formula  space group  system  functional  remark  result  lab value
BaSrZr₂O₆  Cmcm  -  DFT-r2SCAN  -  atomic volume 14.4 Å^3/atom  -
MgSnO₂  P4mm  -  HSE06@PBE  -  calculated band gap Eg 2.24 eV  -
LiBiO₃  R3c  -  DFT-PBE  -  atomic volume 12.1 Å^3/atom  -
rock-salt TiN  -  on the lattice of GaN  DFT-r2SCAN  -  average nearest-neighbour interatomic distance 2.112 Å; average distance from the Ti site to its 6 nearest neighbors 2.112 Å  -
Sn₂PbSi  P4̄m2  on the lattice of Sn2GeSi  DFT-r2SCAN  -  average nearest-neighbour interatomic distance 2.581 Å; average distance from the Pb site to its 4 nearest neighbors 2.734 Å  -
GeTa₃C₃Sn  R3m  -  PET-OMAD-S (machine-learned potential)  -  atomic volume 16.0 Å^3/atom  -
ZrCl₄  P2/c  -  PBE+D3(BJ)  -  lowest q = 0 optical phonon frequency ν_opt (minus sign if imaginary) 42.74 cm^-1; ε∞ (isotropic average) 3.372; orientationally averaged refractive index in the long-wavelength limit 1.836  -
alpha-berlinite (AlPO₄)  -  -  DFT-PBEsol  -  calculated minimum direct band gap 5.648 eV  -
Ca₃CdO₄  Cmmm  -0.5% uniaxial strain along [100]  PET-OMAD-S (machine-learned potential)  -  elastic strain energy 0.166 meV/atom; σ_uniaxial (tensile > 0) -0.798 GPa  -
Sn₂C  Imma  on the lattice of Ge2C  DFT-PBEsol  -  average nearest-neighbour interatomic distance 1.898 Å; mean first-shell distance at the Sn site 2.109 Å  -
Ba2LaNbO6  Pmm2  -  DFT-PBEsol  -  atomic volume 17.6 Å^3/atom  Ba2LaNbO6 (C2/m): volume 15.61 Å³/atom (300 K, diffraction)
HfNb₄N₅  Immm  at 5 GPa  DFT-PBEsol  -  N(E) within ~0.2 eV of EF 0.341 states/eV per atom  -
Ga₃As₂N₅  I4̄m2  -  PET-OMat-S (machine-learned potential)  without LO-TO splitting  ω_max(Γ) 571 cm^-1  -
NaCl-type LaAs  -  -  DFT-PBE  -  atomic volume 29.7 Å^3/atom  volume 29.09 Å³/atom (diffraction)
Li₂CdGeSe₄  I4̄2m  -  DFT-r2SCAN  without LO-TO splitting  ω_max(Γ) 356 cm^-1  -
ordered Si₀.₅Sn₀.₅  P6₃/mmc  -  GFN1-xTB (tight binding)  -  atomic volume 18.9 Å^3/atom  -